DFT results

formula; symmetry; case; functional; remark; calculated smallest direct gap [eV]; measured
TiZrHf2O8; P-4m2, No. 115; -; DFT (PBE); -; 2.538; -
4H-carborundum; P6_3mc, No. 186; biaxially strained by -1.5% in the (10-10) plane; HSE06@PBE; -; 4.378; unstrained SiC (3C, F-43m): smallest direct gap 6.0 eV (298 K)
HfSc2SrO6; Imm2, No. 44; biaxially strained by +1.5% in the (001) plane; HSEsol; -; 5.511; -
SnSiS4; P3m1, No. 156; -; GW (G0W0@PBE); -; 2.217; -
InBi3S3Se3; R3m, No. 160; +2% biaxial strain in (001), no Poisson relaxation; PBE0; -; 1.547; -
BiSbSeTe2; R3m; +2.4% uniaxial strain along [0001]; HSE06@PBE; -; 0.209; -
MgCd4Se5; I-4m2; -; DFT (PBEsol); -; 0.808; -
SnSi2O6; C222, No. 21; -; HSEsol; -; 4.910; -
AlGaN2; P3m1, No. 156; biaxially strained by +1% in the (10-10) plane; HSE06@PBE; -; 3.733; -
hafnium titanate; P-4m2, No. 115; -; GW (G0W0@PBE); -; 4.001; -
lead titanium oxide; R3m, No. 160; -; B3LYP; -; 3.785; -
calcite-type aluminium orthoborate; -; -; DFT (PBEsol); -; 5.882; -
CdSnSSe; R3m; on the lattice of PbSnSSe; TASK; -; 1.242; -
titanium(IV) oxide(B); -; -; HSEsol; -; 4.564; TiO2 (anatase, I41/amd): smallest direct gap 3.98 eV (experiment quoted from earlier work)
Zr2SrBaO6; P4/mmm, No. 123; +3.6% biaxial strain in (001), no Poisson relaxation; PBE0@PBE; -; 5.909; -
β-trisilicon tetranitride; P6_3/m, No. 176; under an applied pressure of 4 GPa; PBE+D3(BJ); -; 4.599; Si3N4 (cubic spinel, Fd-3m) at ambient pressure: band gap 4.8 eV (powder, soft X-ray absorption and emission spectroscopy)
cubic perovskite barium zirconium oxide; -; -0.8% [110] uniaxial strain; HSE06@PBE; -; 5.231; unstrained BaZrO3 (cubic perovskite, Pm-3m): smallest direct gap 5.3 eV (Gamma-Gamma)
ZrTiO4; Pc, No. 7; -; r²SCANh; -; 4.265; ZrTiO4 (alloy, Pbcn): band gap 3.65 eV (diffuse reflectance at room temperature)
CdS; P63mc; +1.5% uniaxial strain along [0001]; HSE06@PBE; -; 2.026; unstrained CdS (cubic, F-43m): band gap 2.5 eV (298 K)
layered hexagonal scandium(III) nitride; -; -; hybrid DFT (HSE06); -; 2.313; ScN (rock-salt, Fm-3m): smallest direct gap 2.1 eV
Na7InO4; P2/m, No. 10; -; DFT (PBE); doubtful: the gap is so narrow that the bands may be crossed or inverted; 0.473; -
TiGeO4; Pnc2, No. 30; same cell size and shape as SnGeO4; LAK; -; 2.721; -
SrSeS; Cc; -; PBE0@PBE; -; 2.518; -
InGaN2; Cm; -; HSE06@PBE; -; 1.514; In0.5Ga0.5N (alloy, wurtzite, P63mc): band gap 1.75 eV (film, 295 K, optical absorption)
Al4InSb5; R3m, No. 160; under an applied pressure of 2 GPa; DFT-LDA; doubtful: the result may owe much to the strain of another method's geometry; 0.799; -
GaIn3N4; P3m1, No. 156; -; DFT-LDA; doubtful: the gap is so narrow that the bands may be crossed or inverted; 0.074; -
tetragonal rutile tin(IV) oxide; -; biaxially strained by +1% in the (001) plane; DFT (PBE); -; 0.560; SnO2 (P42/mnm): band gap 3.7 eV (n-type)
InAgBr2; P-3m1, No. 164; biaxially strained by +4.5% in the (0001) plane; DFT (PBE); -; 1.488; -
Mo4Te7S; Cm, No. 8; -; HSE06@PBE; -; 1.171; -
Cs4SnS4; P-43m; -; PBEsol0; -; 3.856; -
Sn3GeSi2N8; Pm, No. 6; biaxially strained by -1.6% in the (010) plane; PBE+D3(BJ); -; 1.236; -
LaCuOS; P4/nmm; -; r²SCAN+rVV10; -; 1.947; optical gap 3.14 eV (tetragonal, direct)